As1 Bi1 Ga1 In1 in R3m by PBE → bulk modulus B 42 GPa
ordered MnTe0.75Se0.25 in R-3m by MACE-MPA-0 (machine-learned potential) → bulk modulus B 45 GPa
O6 Pb1 Ru2 Sr1 in Fm-3m by PET-OMat-S (machine-learned potential) → bulk modulus B 157 GPa
Ge-I by GFN1-xTB (tight binding) → bulk modulus B 69 GPa [measured: bulk modulus 75.2 GPa (diamond, 300 K)]
C4 Ge4 Si5 Zr3 in Pm by PET-OMAD-S (machine-learned potential) → bulk modulus B 121 GPa
Ni1 Si1 in Pmmn by PBEsol → bulk modulus B 188 GPa [measured: bulk modulus 162 GPa (powder, 300 K, diamond anvil cell XRD to 44 GPa)]
WNb in Cmmm by PBEsol → bulk modulus B 252 GPa
Al1 Ir1 Ru1 Ti1 in P4mm by PET-OMat-S (machine-learned potential) → bulk modulus B 213 GPa
ordered Hf0.5Ti0.5S2 in P21/m by PBEsol → bulk modulus B 83 GPa
CaAlGaSe4 in I-4 by PET-MAD-S 1.6 (machine-learned potential) → bulk modulus B 28 GPa
orthorhombic tridymite (SiO2) in C2221 by PBE → bulk modulus B 23 GPa [measured: SiO2 (amorphous, fused silica): bulk modulus 36.9 GPa (Corning 7940)]
Si-I by LDA → bulk modulus B 96 GPa [measured: bulk modulus 98.8 GPa (300 K)]
LiRuZn2 in Fm-3m by PBE → bulk modulus B 108 GPa
Ge1 O7 Sc2 Sn1 in Cm by MACE-MPA-0 (machine-learned potential) → bulk modulus B 117 GPa
IrNi2Cu2 in R-3m by PET-OMat-S (machine-learned potential) → bulk modulus B 192 GPa
Rb4SnS4 in P-43m by PET-MAD-S 1.6 (machine-learned potential) → bulk modulus B 17 GPa
B4 MgS by PBE → bulk modulus B 56 GPa [measured: MgS (Fm-3m): bulk modulus 78.9 GPa (powder, high-pressure equation of state)]
zinc-blende BP in F-43m by PET-OMat-S (machine-learned potential) → bulk modulus B 151 GPa [measured: bulk modulus 173 GPa]
K1 Mg1 Sb1 in P4/nmm by PBEsol → bulk modulus B 25 GPa
CdZnTe2 in R3m by PET-MAD-S 1.6 (machine-learned potential) → bulk modulus B 42 GPa
Os1 Se2 in Pnnm, lattice parameters set to FeSe2 values by PET-OMat-S+D3(BJ) (machine-learned potential) → bulk modulus B 295 GPa
Se1 Te5 Zn6 in Cm by PET-MAD-S 1.6 (machine-learned potential) → bulk modulus B 49 GPa
delta-VN by GFN1-xTB (tight binding) → bulk modulus B 163 GPa [measured: VN (Fm-3m): bulk modulus 267.7 GPa (film, from elastic constants measured by line-focus acoustic microscopy)]
CuAu-ordered CuInS2 in P-4m2, at 2 GPa by LDA → bulk modulus B 91 GPa [measured: CuInS2 (chalcopyrite, I-42d) at ambient pressure: bulk modulus 71.1 GPa]